- B4 N3 P1 in #44: PET-OMAD-S+D3(BJ) (machine-learned potential) (remark: without LO-TO splitting) highest-frequency Γ mode without LO–TO splitting 1504 cm^-1
- Ir1 Pd3 Ti4 in #123: MACE-MPA-0 (machine-learned potential) (remark: without LO-TO splitting) highest-frequency Γ mode without LO–TO splitting 255 cm^-1
- Mg1 S5 Zn4 in #119: PET-MAD-S 1.6 (machine-learned potential) (remark: without LO-TO splitting) highest-frequency Γ mode without LO–TO splitting 404 cm^-1
- Al4 Ga1 In1 N6 in #156: MACE-MPA-0+D3(BJ) (machine-learned potential) (remark: without LO-TO splitting) highest-frequency Γ mode without LO–TO splitting 813 cm^-1
- Cd1 S1 Se1 Zn1 in #156: vdW-DF2 (remark: without LO-TO splitting) highest-frequency Γ mode without LO–TO splitting 265 cm^-1
- chalcopyrite AgAlSe₂ in #122, constrained to the AgGaSe₂ lattice: MACE-MPA-0 (machine-learned potential) (remark: without LO-TO splitting) highest-frequency Γ mode without LO–TO splitting 335 cm^-1
- Fe1 Ni1 Pt1 Re1 in #47: SevenNet-l3i5 (machine-learned potential) (remark: not the ground state; doubtful: it relaxed to a cell whose proportions differ from the given one's by over 8%; without LO-TO splitting) highest-frequency Γ mode without LO–TO splitting 253 cm^-1
- D019 Ti₃Ga in #194, biaxially strained by +0.75% in the (0001) plane: PBEsol (remark: without LO-TO splitting) highest-frequency Γ mode without LO–TO splitting 283 cm^-1
- B1 ScN: PBE (remark: without LO-TO splitting) highest-frequency Γ mode without LO–TO splitting 283 cm^-1; vs experiment: ScN (Fm-3m): highest zone-centre phonon 340.7 cm⁻¹ (film, spectroscopic ellipsometry)
- Bi1 Nb1 O6 Pb2 in #123: MACE-MPA-0 (machine-learned potential) (remark: without LO-TO splitting) highest-frequency Γ mode without LO–TO splitting 690 cm^-1
- Te-I, at p = 4.5 GPa: PBE+D3(BJ) (remark: without LO-TO splitting) highest-frequency Γ mode without LO–TO splitting 131 cm^-1; vs experiment: Te (P3221) at ambient pressure: highest zone-centre phonon 141 cm⁻¹ (Raman at room temperature)
- Ga1 In1 N2 in #156, uniaxial ε_[0001] = +2.4%, ε⊥ = 0: PET-OMAD-S+D3(BJ) (machine-learned potential) (remark: without LO-TO splitting) highest-frequency Γ mode without LO–TO splitting 629 cm^-1
- Ga2PAs in P3m1: GFN1-xTB (tight binding) (remark: without LO-TO splitting) highest-frequency Γ mode without LO–TO splitting 301 cm^-1
- Al1 La1 O6 Sc2 in #146: MACE-MPA-0 (machine-learned potential) (remark: without LO-TO splitting) highest-frequency Γ mode without LO–TO splitting 653 cm^-1
- Sr2MnVO6 in P4/mmm: PET-OMat-S (machine-learned potential) (remark: without LO-TO splitting) highest-frequency Γ mode without LO–TO splitting 573 cm^-1
- Li2 Na2 S1 Se1 in #160: PBEsol (remark: without LO-TO splitting) highest-frequency Γ mode without LO–TO splitting 303 cm^-1